MoO3 [Cmcm] (-1% uniaxial strain along [100]) was studied in rev-vdW-DF2, where its V/N equals 12.7 Å³/atom. Measurements on unstrained MoO3 (Pnma) find a volume of 12.69 Å³/atom (diffraction).
Within DD-PBE0+SOC, Te₂SbAsCl₂ [No. 8] (at the lattice parameters of Te₂BiAsCl₂) (remark: doubtful: the k-points may have missed a band edge, or a crossing of bands) is found to have a calculated direct gap E_g,dir of 1.048 eV.
Co4Zn3Sn [I4/mmm] was studied in r²SCAN+rVV10, where its near-Fermi-level density of states (DOS, window half-width ≈ 0.2 eV) equals 0.492 states/eV per atom.
Within AM05, NbOF₂ [No. 123] is found to have a near-Fermi-level density of states (DOS, window half-width ≈ 0.4 eV) of 0.468 states/eV per atom.
Within r²SCAN+rVV10, SnPb5O8 [P-1] is found to have a cell length a of 5.182 Å, a b-axis lattice constant of 5.803 Å, a lattice constant c of 8.316 Å, a density ρ of 8.599 g cm⁻³ and a ⟨d_NN⟩ of 2.132 Å.
SrYLuF₈ [No. 12] was studied in DFT-HSE06, where its density ρ equals 5.764 g cm⁻³, its ⟨d_NN⟩ equals 2.273 Å, its cell length a equals 9.761 Å, its b-axis lattice constant equals 10.23 Å, its lattice constant c equals 6.887 Å and its ∠(a, c) of the conventional cell equals 122.5 °.
Sr2MgH6 [P-3m1] (+2% uniaxial strain along [11-20], other dimensions held) was studied in mBEEF (remark: doubtful), where its m_e* equals 0.45 m_0.
Within DFT (LDA), ordered ScSe₀.₂S₀.₈ [No. 71] is found to have a ΔH_f of -2.14 eV atom⁻¹.
Within TASK, SrTaNO₂ [No. 26] (+2% [010] uniaxial strain, lateral dimensions fixed) is found to have a 50th-percentile optical transition energy of 7.609 eV.
Within PET-OMat-S (machine-learned potential), CoCuAl [I4mm] is found to have a V/N of 11.9 Å³/atom.
Within mTASK, C₂H₆Zn [No. 14] (at 6 GPa) is found to have a m_e* of 0.79 m_0.
Within DFT-r2SCAN, LaPt4AuGa2 [R-3m] (on the lattice of LaPt4CuGa2) is found to have a near-Fermi-level density of states (DOS, window half-width ≈ 0.2 eV) of 0.416 states/eV per atom.
Within r²SCAN0, CuAgCdGeSe₂Te₂ [No. 1] (-1% [010] uniaxial strain) is found to have a calculated band gap of 1.47 eV.
Within DFT-PBEsol, Co₆PdCu [No. 25] is found to have a net magnetic moment μ of 1.25 μB/atom.
Within PBEsol+DMFT, La₂MnO₄ [No. 69] is found to have a calculated band gap of 0.00 eV.
SrRh₂SiGe [No. 129] was studied in PBEsol+DMFT, where its largest screened d-shell local moment in the paramagnetic phase equals 0.044 Bohr magnetons, its maximum equal-time d-shell moment equals 1.137 Bohr magnetons and its effective mass enhancement equals 1.049.
Ca₂WSeO₈ [No. 13] (+1.5% [100] uniaxial strain) was studied in N12-SX, where its calculated band gap equals 5.97 eV.
Lu₃InN₂ [No. 194] was studied in PET-OMat-S (machine-learned potential) (remark: without LO-TO splitting), where its highest phonon wavenumber at q = 0 (without LO–TO splitting) equals 477 cm-1.
Ti4CoSe8 [C2/m] was studied in DFT-PBEsol (remark: without LO-TO splitting), where its highest phonon wavenumber at q = 0 (without LO–TO splitting) equals 317 cm-1.
Within DFT-PBEsol, Sn₃Mg₂Se₂Te₃ [No. 71] (under biaxial strain of +1.5% in the (001) plane, other dimensions fixed) is found to have a strain energy of 4.424 meV/atom and an average in-plane stress (tensile positive) of 1.691 GPa.
Within PBEsol+D3(BJ), ordered Zn₀.₅Hg₀.₅Se [No. 115] is found to have an elastic constant C33 of 89.33 GPa, an elastic constant C44 of 23.46 GPa, a ν (Hill average) of 0.400, a polycrystalline P-wave velocity of 3.659 km s⁻¹, an aggregate shear-wave velocity V_S of 1.492 km s⁻¹ and a θ_D from elastic constants of 172.9 K.
FeSi₂ [No. 64] (-3% (100) biaxial strain) was studied in GLLB-SC (remark: doubtful), where its harmonic mean of the directional hole effective masses equals 0.913 m_0. Experiment gives unstrained FeSi2 (Cmce) a hole mass of 0.9 m_e (multi-band fit to Udono's measured conductivity).
Within DFT-HSE06, Sc₄PbAsTe₂ [No. 10] is found to have a θ_D from elastic constants of 305.1 K.
Within PET-OMat-S (machine-learned potential), Ba₂CoNaN [No. 123] is found to have an arithmetic mean of the Voigt and Reuss shear moduli of 15.90 GPa, a polycrystalline Young's modulus (Hill) of 42.50 GPa, an elastic constant C11 of 76.62 GPa, an elastic constant C12 of 9.07 GPa, an elastic constant C13 of 16.87 GPa and an elastic constant C33 of 185.4 GPa.
Within vdW-DF-C09, CoIr₃ [No. 221] is found to have a near-Fermi-level density of states (DOS, window half-width ≈ 0.2 eV) of 1.391 states/eV per atom and an average electron speed at the Fermi level of 4.118 10⁵ m/s.
SnBr₃ [No. 148] was studied in r²SCANh, where its calculated band gap equals 3.28 eV.
Mg₂Ni₈ZnAu [No. 115] was studied in PET-OMat-S (machine-learned potential), where its ΔH_f equals -0.13 eV atom⁻¹.
Tl₂MnGeTe₄ [No. 121] was studied in DFT-r2SCAN, where its arithmetic mean of the Voigt and Reuss shear moduli equals 11.87 GPa, its polycrystalline Young's modulus (Hill) equals 30.58 GPa, its highest spin moment of any atom equals 4.497 Bohr magnetons, its ν (Hill average) equals 0.287, its polycrystalline P-wave velocity equals 2.428 km s⁻¹ and its aggregate shear-wave velocity V_S equals 1.326 km s⁻¹.
Within LDA+U, ordered ZnHf₀.₅Zr₀.₅N₂ [No. 10] (remark: doubtful) is found to have a harmonic mean of the directional hole effective masses of 0.639 m_0.
Within DFT-PBEsol, LiAg2TaSe4 [I-4] (-4.5% uniaxial strain along [100]) (remark: doubtful) is found to have a harmonic mean of the directional hole effective masses of 1.479 m_0.
CrCo₃ [No. 59] was studied in DFT-PBEsol (remark: doubtful), where its net magnetic moment μ equals 0.30 μB/atom.
Within PET-OMAD-S+D3(BJ) (machine-learned potential), CaCuAuGeS4 [C2] is found to have an arithmetic mean of the Voigt and Reuss shear moduli of 18.43 GPa, a polycrystalline Young's modulus (Hill) of 49.96 GPa, a ν (Hill average) of 0.356, a polycrystalline P-wave velocity of 3.879 km s⁻¹, an aggregate shear-wave velocity V_S of 1.835 km s⁻¹ and a θ_D from elastic constants of 230.3 K.